amorphous AlF3, ligand transfer F* + Si(CH3)4 → CH3* + SiF(CH3)3, which hands CH3 to a top Al atom (originally bonded to 5 F), surface unit cell of 1.39 nm² by ωB97M-V//r2SCAN+rVV10 (remark: not checked against measurements; one site of one small amorphous model) => reactant adsorption energy before reaction (negative means binding) -0.68 eV, reaction energy from the separated reactants to the separated products 0.21 eV, energy change from the separated reactants to the products as adsorbed, desorption not included -0.15 eV, desorption energy (E_des) of the gas-phase product 0.37 eV
amorphous In-Ga-Zn oxide (In:Ga:Zn = 2:3:1), O atom (bonded to 2 In and 2 Ga; 3.81 Å from the defect) at an O vacancy holding one H (charge -1; as H on metal; the missing O was bonded to 2 In and 1 Ga; nearest metals Ga at 1.8 Å, In at 2.2 Å, In at 2.2 Å, Ga at 3.4 Å and In at 3.5 Å) by DFT (r2SCAN) (remark: not checked against measurements; a learned potential made the glass; it may ionize in a larger cell; metals trap two of the electrons, and in HSE06 such forms are almost never as stable as charge +1; includes a lasting rearrangement of the glass; without the cell's charged background, about 0.2 eV higher per unit of positive charge; with the core hole its sign may differ) => initial-state O 1s core-level binding energy shift relative to the O average in the defect-free film 0.30 eV, O 1s binding energy shift without final-state effects, relative to the same atom in the absence of the defect 0.08 eV
reactant-side complex along the gas-phase abstraction path from Al(CH3)3 + CH3 to Al(CH2)(CH3)2 + CH4, doublet state by PBE0-D3(BJ)//ωB97X-D3(BJ) (remark: not checked against measurements) => enthalpy minus the summed enthalpies of the isolated reactants, all at 298 K -27.3 kJ/mol
AlMe2(OiPr) adsorbed on bare Ta(110), coverage 0.81 per nm², reacted: split into AlC5H12O (on Ta) and H (on Ta), 1 C-H bond opened by rev-vdW-DF2 (remark: the same calculation in r2SCAN+rVV10 missed its lab check; counts from the monomer, though the vapour can be largely dimers; other products may be lower) => reactive adsorption energy E_ads vs. gas-phase adsorbate (more negative = stronger binding) -3.80 eV
SiO2-covered Si(001) (model #3), Si atom (bonded to 3 O at 1.63 to 1.65 Å and 1 Si at 2.40 Å; 1.5 Å from the defect's centre; 1.3 Å into the amorphous SiO2 from the interface) at an O vacancy (charge 0; 2.7 Å into the amorphous SiO2 from the interface) in a stack by HSE06 ΔSCF (remark: atoms' shifts narrowly missed their lab check; one small model of the interface; the frozen core made Si's shifts 12% too large in test molecules; includes this model's interface dipole) => silicon 2p core-electron binding energy relative to its average inside the Si with the defect absent 3.10 eV
Al on Ga's site with added F near the interface of amorphous Al2O3 on amorphous InGaZnO4, 2.2 Å into the amorphous InGaZnO4 from interface 1 by HISS (remark: one site in one model; includes a wider rearrangement of the stack; not checked against measurements) => dissociation energy for release of a free F atom, defect charge q = +1 in both initial and final states 2.60 eV, binding energy with respect to atomic F (positive = exothermic binding) at E_F = E_V of amorphous InGaZnO4 0.18 eV
quartz (SiO2) (P3221, No. 154), defect pair of an interstitial hydrogen atom and an oxygen self-interstitial, charge state 0, total spin 1/2, approximate point group C1 by DD-PBE0 on HSE06 geometries => integrated spin density summed over all H sites 0.01 electrons, integrated spin density summed over all O sites 1.00 electrons, integrated spin density summed over all Si sites -0.02 electrons
H solute at the Σ9 (111)/(-1-15)[1-10] asymmetric tilt GB in fcc Cu, best interstitial site found, one segregated atom per 1.00 nm² of boundary plane by DFT (r2SCAN) (remark: this method missed its lab check) => E_seg relative to an interstitial site in bulk Cu (negative if bound) -0.12 eV
two-atom system of uncharged Cl and Co in free space, lowest-energy state found, separate α and β spatial orbitals by scalar-relativistic MP2 (remark: unlike r2SCAN's) => excess of α over β electrons at an interatomic distance of 0.3 Å 0.00
the reaction HCl* → Cl* + H* on Hf/N-terminated HfN(100) by harmonic transition-state theory on optB88-vdW//rev-vdW-DF2 (remark: the same calculation in rev-vdW-DF2 missed its lab check on barriers; the program warned about an electronic state; probably too high; no saddle, as the path falls straight to the products; a reactant or product has no intact minimum) => 300 °C reverse rate constant per site at unit coverages, log10(k/s⁻¹) -9.1
substitutional N on the O site at the 180° (11-20) domain wall of LiNbO3 (R3c), Y wall, defect charge -1, fractional position (0.875, 0.25, 0.625) in the non-polar parent's rhombohedral cell, areal density one defect per 82 Å² by LDA on r2SCAN+rVV10 geometries (remark: not checked against measurements) => pristine-wall migration barrier for the same area of wall 0.141 eV
aqueous cleavage of the Si-O bond of Si(OH)2-O in the ring Si(OH)2O(SiH2O)4 (a cluster model of SiO2) by HF, associative attack at 1 molar etchant, with 3 more water molecules included explicitly by PBE0-D3(BJ)/SMD//B3LYP-D4 (remark: this method missed its lab check; the change with temperature is unreliable) => lg(k/s⁻¹) per bond from Eyring theory at 80 °C and c(etchant) = 1 mol/L 3.8
substitutional N at the O site in a-InGaZnO with In:Ga:Zn = 3:2:1, relative to half a molecule each of N2 and O2, electron chemical potential at the CBM, O site originally bonded to In at 2.08, 2.13 and 2.27 Å by HSE06 (relaxed in HSE06) (remark: a learned potential made the glass; not checked against measurements, and a related check on crystals missed; one site in one model) => defect formation energy, q = +1 5.12 eV, defect formation energy, q = 0 4.56 eV, defect formation energy, q = -1 3.55 eV
amorphous InGaZnO_x (In/Ga/Zn molar ratio 3/1/2), In atom (neighbours O at 2.03, 2.05, 2.17, 2.19 and 2.43 Å; H at 2.31 Å; nearest metal Zn at 2.91 Å; 2.31 Å from the defect) at interstitial H (charge 0; as H on metal; nearest metals Zn at 1.8 Å, In at 2.3 Å, In at 2.8 Å, Zn at 3.0 Å and Ga at 3.1 Å) by DFT (r2SCAN) (remark: a learned potential made the glass; the structure isn't a minimum in HSE06; this form is never the stable one in HSE06) => atomic s spin population ρ_s in the PAW sphere -0.005 electrons, atomic p spin population (PAW sphere) -0.001 electrons, d-projected spin population within the atomic PAW sphere 0.006 electrons
CCC(ads) on NiAl(110) with Al/Ni termination by rev-vdW-DF2 => shortest C–Ni bond length between adsorbate and surface 1.94 Å, shortest C–Al bond length between adsorbate and surface 1.95 Å, longest C-C bond length in the adsorbate 1.34 Å
InGaZnO4 (P2/m, No. 10), substitutional chromium on the gallium site, cation-ordered structure, total magnetic moment 2 μB for q = +1 and 3 μB for q = 0 by DD-r2SCAN => configuration-coordinate difference ΔQ between the q = +1 and q = 0 equilibrium geometries 2.98 amu^½ Å, largest atom displacement on changing charge state, +1/0 0.20 Å
an adlayer of Cp on Si-terminated hexagonal MoSi2(10-11), 1.78 nm² cell by optB88-vdW//rev-vdW-DF2 (remark: not checked against measurements; the surface itself rearranges) => E_form per adsorbate (mean, 2.2 nm⁻², reference states CH4(g), H2(g)) 5.46 eV, E_form per adsorbate (mean, 2.8 nm⁻², reference states CH4(g), H2(g)) 5.52 eV, E_form per adsorbate (mean, 3.4 nm⁻², reference states CH4(g), H2(g)) 5.52 eV, E_form per adsorbate (mean, 3.9 nm⁻², reference states CH4(g), H2(g)) 5.59 eV, E_form per adsorbate (mean, 4.5 nm⁻², reference states CH4(g), H2(g)) 5.68 eV, E_form per adsorbate (mean, 5.6 nm⁻², reference states CH4(g), H2(g)) 6.12 eV
β-Si3N4, defect pair of substitutional carbon on the silicon site and an interstitial hydrogen atom, net magnetization 1 μB (q = 0), 0 μB (q = -1), metastable geometry for q = 0 by hybrid DFT (HSE06) (remark: it has rearranged away from the named sites; one charge is never the lowest (negative U); such energies were too low in their lab check) => vertical photoluminescence energy for electron capture at charge 0 3.06 eV, E_opt (vertical), electron photoionization to the conduction band from charge -1 4.89 eV, vertical optical emission energy, defect to valence band, charge -1 before capture 0.88 eV, E_abs for hole photoemission to the valence band from q = 0 (vertical) 2.71 eV
bare NiSi (010) substrate (Pnma axes, b < a, c), surface Ni atom (bonded to 5 Si, and to Mo of the adsorbate; level with the adsorbate-free surface's top heavy atom) beside reacted Mo(CO)6 (split into C5MoO5 (on Ni and Si) and CO (on Ni)), at a coverage of 0.89/nm² by r2SCAN ΔSCF on r2SCAN+rVV10 geometries (remark: its lab check passed, but had no case like this; the thin slab distorts; the surface is metastable, as it has a lower form; its calibration, in a metal, may not carry over; other products may be lower) => binding energy of the Ni 2p3/2 photoemission line (zero at the Fermi level, calibrated using one measured line) 852.78 eV
a-Al2SiO5, reaction Al-O + HF → Al-F + H-O of one molecule with one Al-O bond, at one 1.72 Å bond picked for a low transition state, with the attacked Al bonded to 4 O, and the leaving O to 1 Si and 1 Al at an angle of 121° to the bond, in the product by r2SCAN+rVV10 (remark: a learned potential made the glass; other bonds change too; the attacked bond doesn't fully break) => separation between the Al under attack and the departing O 1.88 Å, distance from the molecule-derived F to the attacked Al site 1.84 Å, internuclear distance r from the transferred H to the F of the attacking molecule 2.58 Å, distance between the leaving O and the transferred H 1.03 Å
CaZn2Al2 (I4/mmm, No. 139) by DFT (r2SCAN) => a-axis lattice constant 4.1043 Å, cell length c 11.2719 Å; vs expt.: a = 4.127, c = 11.671 Å
complex of AlH(CH3)2 with CH3SiH2SiH3 formed when Al(CH3)3 and Si2H6 exchange ligands in the gas phase, multiplicity: singlet by ωB97X-D3(BJ) => distance between the Al and C atoms whose bond is broken in the reaction 3.63 Å, Mayer bond order (MBO) of the Al–C bond cleaved during the reaction 0.00, distance between the Si and H atoms whose bond is broken in the reaction 2.80 Å, Mayer bond order (MBO) of the Si–H bond cleaved during the reaction 0.02, Al–H distance (bond formed in the reaction) 1.61 Å, Al-H MBO (bond formed on reaction) 0.87
fluorinated m-HfO2(-111) (18.3 F/nm²) with adsorbed AsH3, adsorbed as the whole molecule, 0.76 per square nanometre by RPBE-D3//r2SCAN+rVV10 (remark: not checked against measurements; the surface is metastable, as it has a lower form; a bond of the surface opens) => electronic adsorption energy ΔE_ads, exothermic negative -0.31 eV
the gas-phase dissociation SiMe3(NHtBu)⁺ → SiMe3⁺ + NHtBu by ωB97M-V//ωB97X-D3(BJ) (remark: not checked against measurements) => energy of dissociation at 0 K 2.65 eV